First-principles data

Task: estimate the OFR2 result for θ-triiron carbide.
Answer: cell length a 5.037 Å, lattice parameter b 6.617 Å and c lattice constant 4.457 Å
In the lab, it shows a = 5.092, b = 6.741, c = 4.527 Å (diffraction, on the paper's own axes).

Task: estimate the optB86b-vdW result for A15 V3Ge [Pm-3n].
Answer: cell length a 4.727 Å
Experiment gives it a = 4.769 Å (beta-W type (A15), X-ray diffraction).